## Na$_{2}$Li$_{2}$NbO$_{4}$ (I4/mmm)
DFT (r2SCAN) results
density: 3.89 g cm⁻³
E$_{coh}$ per atom: 4.65 eV/atom
density of states at the Fermi energy: 0.149 per eV per atom

## AgIn$_{2}$AsS$_{2}$ (P$\bar{4}$m2)
DFT (r2SCAN) results
shear modulus G: 19 GPa
modulus of elasticity: 51 GPa

## ordered Ba$_{0.5}$Ca$_{0.5}$Hg$_{2}$ (P6/mmm), (0001) face
DFT (r2SCAN) results
γ$_{surf}$: 0.61 J/m²

## Cs2TeSeS (#9), (010)-oriented surface
r2SCAN+rVV10 results
γ$_{surf}$: 0.28 J/m²

## YAs (F$\bar{4}$3m)
DFT (r2SCAN) results
E$_{f}$: -1.26 eV/atom
measured: YAs (Fm-3m): formation enthalpy -324 kJ/mol (298 K, thermochemical tables)

## CoSnTa$_{2}$O$_{8}$ (Cmmm)
r2SCAN+U results
magnetic moment per atom: 0.00 Bohr magnetons per atom

## NdBO$_{3}$ (Pnma)
r2SCAN, quasi-harmonic to first order results
r2SCAN-calculated average linear thermal expansivity at room temperature: 11.7 ×10⁻⁶ K⁻¹
Grüneisen γ (300 K, r²SCAN): 1.76
constant-volume thermal pressure coefficient at room temperature from the r2SCAN functional: 4.09 MPa/K
α$_{a}$ (300 K, r2SCAN): 18.4 ×10⁻⁶ K⁻¹
linear thermal expansion coefficient along the b axis at room temperature (r2SCAN): 9.4 ×10⁻⁶ K⁻¹
r²SCAN linear thermal expansion coefficient α$_{c}$ at room temperature: 7.4 ×10⁻⁶ K⁻¹

## TaAlB$_{4}$ (P6/mmm)
DFT (r2SCAN) results
E$_{f}$: -0.39 eV/atom

## SrBeI$_{4}$ (I4$_{1}$/amd)
r2SCAN+rVV10 results
density: 4.28 g cm⁻³
E$_{hull}$ (compound itself excluded from the hull): 52 meV per atom
E$_{coh}$ per atom: 3.17 eV/atom

## SiC$_{4}$ (Pn$\bar{3}$m), temperature: 900, bands: hse06, carriers: holes, doping: 19
phonons at Γ and the response to a field (r2SCAN) results
AMSET input static dielectric constant ε$_{0}$: 4.6
effective energy of the polar optical phonons: 72 meV

## Nb2AsSe2 (P63/mmc)
DFT (r2SCAN) results
calculated band gap E$_{g}$: 0.00 eV

## HgGeF$_{6}$ (P$\bar{1}$)
DFT (r2SCAN) results
shear modulus G: 15 GPa
modulus of elasticity: 41 GPa

## Pt$_{4}$ZnSi$_{3}$ (Pmn2$_{1}$)
DFT (PBEsol) results
shear modulus G: 75 GPa
modulus of elasticity: 199 GPa

## Ti$_{4}$SbN$_{4}$ (I4/mmm)
DFT (r2SCAN) results
width of the photon-energy interval showing hyperbolic behaviour: 0.12 eV
metric chroma (C*): 8
lightness in CIE L*a*b* colour space: 83
a*: -2
CIELAB b*: 8
lowest plasma energy E$_{p}$ over electric-field directions: 2.01 eV

## PbY$_{2}$Mn$_{3}$Te$_{14}$ (P4mm), wavelength: 633, thickness: 10
r2SCAN+rVV10 results
a*: 19
CIELAB b*: -8
metric chroma (C*): 20
total solar absorptance of a smooth, flat surface: 44 %
T$_{vis}$ (daylight, 10 nm thick film): 62 %
width of the photon-energy interval showing hyperbolic behaviour: 1.73 eV

## Ba$_{3}$LaSi$_{4}$ (Pmm2)
DFT (r2SCAN) results
remark: the magnetic order is undecided
magnetic moment per atom: 0.08 Bohr magnetons per atom